Simulation summary

When ordered In0.75Ga0.25Sb0.25As0.75 (space group Pmm2, No. 25) is calculated with TPSS, the cell volume per atom is 29.3 A^3/atom.
We ran MACE-MPA-0 (machine-learned potential) on ordered Hf0.25Zr0.5Ti0.25O2 (space group I-4, No. 82) (uniaxially strained by -1% along [110]) and found that its cell volume per atom is 11.4 A^3/atom.
When Hf2Si3C5 (space group P3m1, No. 156) is calculated with DFT (PBEsol), the cell volume per atom is 12.5 A^3/atom.
We ran PET-MAD-S 1.6 (machine-learned potential) on In3Au3N2Sb2 (space group P4mm, No. 99) and found that its cell volume per atom is 20.7 A^3/atom.
We ran MACE-MPA-0 (machine-learned potential) on C54 TiGe2 (space group Fddd) (+0.75% uniaxial strain along [010]) and found that its cell volume per atom is 16.1 A^3/atom. As measured, unstrained TiGe2 (Fddd) has a volume of 15.97 Å³/atom (diffraction).
When MnS (space group I-4m2, No. 119) is calculated with DFT (PBE), the cell volume per atom is 20.6 A^3/atom. In the lab, MnS (F-43m) shows a volume of 21.95 Å³/atom (diffraction).
When GaAuSe2 (space group P3m1, No. 156) is calculated with optB88-vdW, the cell volume per atom is 26.6 A^3/atom.
When NbHf4N5 (space group I4/mmm, No. 139) is calculated with PET-MAD-S 1.6 (machine-learned potential), the cell volume per atom is 11.5 A^3/atom.
We ran MACE-MPA-0 (machine-learned potential) on ordered In0.5Al0.5N (space group Cm, No. 8) (biaxially strained by +1.6% in the (001) plane) and found that its cell volume per atom is 13.3 A^3/atom.
We ran rVV10 on Au5HI4 (space group I4/mmm, No. 139) and found that its cell volume per atom is 31.9 A^3/atom.
When cadmoselite (CdSe) is calculated with SevenNet-0 (machine-learned potential), the cell volume per atom is 30.0 A^3/atom. When it is measured, the volume is 28.05 Å³/atom (diffraction).
When YScO3 (space group Pnma) (+1.5% biaxial strain in the (001) plane) is calculated with MACE-MPA-0 (machine-learned potential), the cell volume per atom is 12.8 A^3/atom.
We ran vdW-DF-C09 on SnBr2 (space group Pnma, No. 62) (biaxially strained by -3.6% in the (001) plane) and found that its cell volume per atom is 28.9 A^3/atom.
When ZrO2 (space group Pca2_1, No. 29) (uniaxially strained by +1.5% along [010]) is calculated with PET-MAD-S 1.6 (machine-learned potential), the cell volume per atom is 11.4 A^3/atom. Experimentally, unstrained ZrO2 (Pca21) has a volume of 11.28 Å³/atom (diffraction).
When Ag (space group R-3m) (at 4 GPa) is calculated with DFT (PBEsol), the cell volume per atom is 16.2 A^3/atom. In the lab, Ag (Fm-3m) at ambient pressure shows a volume of 17.05 Å³/atom (293 K, diffraction).
When cubic Ag2O (space group Pn-3m) is calculated with PBE+SOC, the cell volume per atom is 18.7 A^3/atom. Experiment gives it a volume of 17.50 Å³/atom (diffraction).
We ran MACE-MPA-0 (machine-learned potential) on YC2 (space group I4/mmm, No. 139) and found that its cell volume per atom is 11.6 A^3/atom.
We ran MACE-MPA-0+D3(BJ) (machine-learned potential) on ordered GaP0.5As0.5 (space group P3m1, No. 156) (biaxially strained by +1.6% in the (0001) plane) and found that its cell volume per atom is 22.2 A^3/atom.
We ran PET-OMat-S (machine-learned potential) on C15 ScAl2 (space group Fd-3m) and found that its cell volume per atom is 18.2 A^3/atom.
When zinc-blende BP (space group F-43m) is calculated with DFT (LDA), the cell volume per atom is 11.5 A^3/atom. Measurements on it find a volume of 11.68 Å³/atom (diffraction).
When FeNi (space group Fmmm, No. 69) is calculated with MEAM (force field), the cell volume per atom is 11.5 A^3/atom. In experiments on FeNi (P4/mmm), the volume is 11.49 Å³/atom (diffraction).
When Ga2Se3 (space group R-3c) is calculated with DFT (PBE), the cell volume per atom is 22.9 A^3/atom. In experiments on Ga2Se3 (Cc), the volume is 24.56 Å³/atom (diffraction).
When TiC (space group P6_3/mmc, No. 194) is calculated with PET-OMat-S (machine-learned potential), the cell volume per atom is 12.2 A^3/atom. Experiment gives TiC (Fm-3m) a volume of 10.13 Å³/atom (diffraction).
When ordered Ba0.5Sr0.5Ti0.5Zr0.5O3 (space group F-43m, No. 216) (biaxially strained by -2.4% in the (001) plane) is calculated with rigid-ion Morse (force field), the cell volume per atom is 13.1 A^3/atom.
We ran GFN1-xTB (tight binding) on ordered InP0.25As0.75 (space group R3m, No. 160) and found that its cell volume per atom is 27.7 A^3/atom.
We ran PET-MAD-S 1.6 (machine-learned potential) on RhTi (space group P-6m2, No. 187) and found that its cell volume per atom is 15.0 A^3/atom. When RhTi (P4/mmm) is measured, the volume is 14.60 Å³/atom (diffraction).
We ran DFT (PBEsol) on CuAgCr2Ti2S8 (space group Imm2) (+3% uniaxial strain along [100]) and found that its cell volume per atom is 17.7 A^3/atom.
When Ni3CoHf2Si4 (space group C222, No. 21) (biaxially strained by +1.5% in the (001) plane) is calculated with SevenNet-0 (machine-learned potential), the cell volume per atom is 13.7 A^3/atom.
We ran DFT (PBE) on GaIn2P3 (space group I-4m2, No. 119) (biaxially strained by -3% in the (001) plane) and found that its cell volume per atom is 23.9 A^3/atom.
We ran DFT (PBEsol) on Ti2TaHf3N6 (space group C2/m, No. 12) (biaxially strained by -1.5% in the (001) plane) and found that its cell volume per atom is 10.4 A^3/atom.
We ran DFT (LDA) on InPtY (space group P-62m, No. 189) and found that its cell volume per atom is 20.6 A^3/atom.
We ran PBE+D3(BJ) on CdSiN2 (space group P-6m2, No. 187) and found that its cell volume per atom is 14.3 A^3/atom.